First-principles data

revTPSS gives the (11-20) facet of rhombohedral ordered Li2S0.5Se0.5 (R-3m) (8.3 Å thick film) an electron affinity of 1.7 eV. PBE+D3(BJ) gives ScSbSe2Te (R3m) an atomic volume of 26 Å³/atom. PBE+D3 predicts that triclinic In6AlGaP8 (P1) has a CBM effective mass of 0.08 m_e. PET-MAD-S 1.6+D3(BJ) (machine-learned potential) predicts that a free-standing 2D crystal of rhombohedral B4N3P (R-3m) (N = 3 layers) has an energy of cleavage of 0.3 J/m². PBE gives Bi incorporated on the Ge sublattice in orthorhombic ordered Sn0.5Ge0.5O2 (Pmn21) (1 out of 4) a lattice parameter along the a axis of 3.164 Å, a b lattice parameter of 9.531 Å, a lattice constant c of 4.718 Å, a doped-site bond distance d_avg, averaged over the 6 nearest neighbours of 2.187 Å and a relative change in mean atomic volume of 6.810 %. vdW-DF predicts that a film, in (111) orientation, of Co (cobalt) (roughly 10 Å in thickness, outermost Co sites occupied by Pt) has a density of states at the Fermi level of 0.881 states/eV per atom, a near-E_F spin polarization of -65.99 % and a largest single-site spin moment (m_max) of 1.725 Bohr magnetons. RPBE predicts that hexagonal CoCu (P-6m2) (remark: doubtful: it includes the strain energy of another functional's geometry) has a formation energy of 0.2 eV per atom. PBEsol gives the (100) facet of tetragonal CaBGeP (P4/nmm) (10.0 Å thick film) (remark: doubtful) a density of states within about 0.2 eV of the Fermi energy of 0.256 states/eV per atom. PBEsol gives the (11-20) facet of hexagonal CsVBr3 (P63/mmc) (7.5 Å thick film) (remark: not the ground state) a mean distance to the closest neighbouring atom of 2.772 Å, a film thickness t from the outermost nuclear positions of 6.963 Å and a minimum interatomic distance of 2.549 Å. rSCAN gives cubic Si4GeC3 (P-43m) a ΔE_mix vs. F-43m SiGe and F-43m SiC of 433.2 meV per atom. r²SCAN+SOC predicts that orthorhombic TiWAl4 (Amm2) (remark: doubtful: it includes the strain energy of another functional's geometry) has a formation energy of -0.2 eV per atom. PBEsol gives monoclinic ordered Sn0.25Si0.25Ge0.5 (Cm) an atomic volume of 25 Å³/atom. LDA predicts that the (100) facet of tetragonal Ta3B2 (P4/mbm) (12.4 Å thick film) (remark: doubtful: it includes the strain energy of another functional's geometry) has a surface energy γ of 3.8 J/m². WC gives the (11-20) facet of hexagonal CoAg (P-6m2) (6.7 Å thick film) a calculated VBM–CBM gap of 0.0 eV. In experiments on bulk PbBr2 (Pnma), the band gap is 4.1 eV (8 K, two-photon excitation spectroscopy). HSE06@PBE gives a free-standing 2D crystal of orthorhombic PbBr2 (lead(II) bromide) (Cmce) (N = 2 layers) a calculated VBM–CBM gap of 3.5 eV. In experiments on BaZrO3 (cubic perovskite, Pm-3m), the band gap is 5.3 eV. PBEsol gives BaZrO3 (I4/mcm) a calculated VBM–CBM gap of 3.3 eV.